Calculated properties

cobalt selenide (CoSe₂) (C2/m), 6 GPa | DFT (PBEsol) | volume 15.7 Å³/atom; vs measured: CoSe2 (Pa-3) at ambient pressure: volume = 16.76 Å³/atom (diffraction)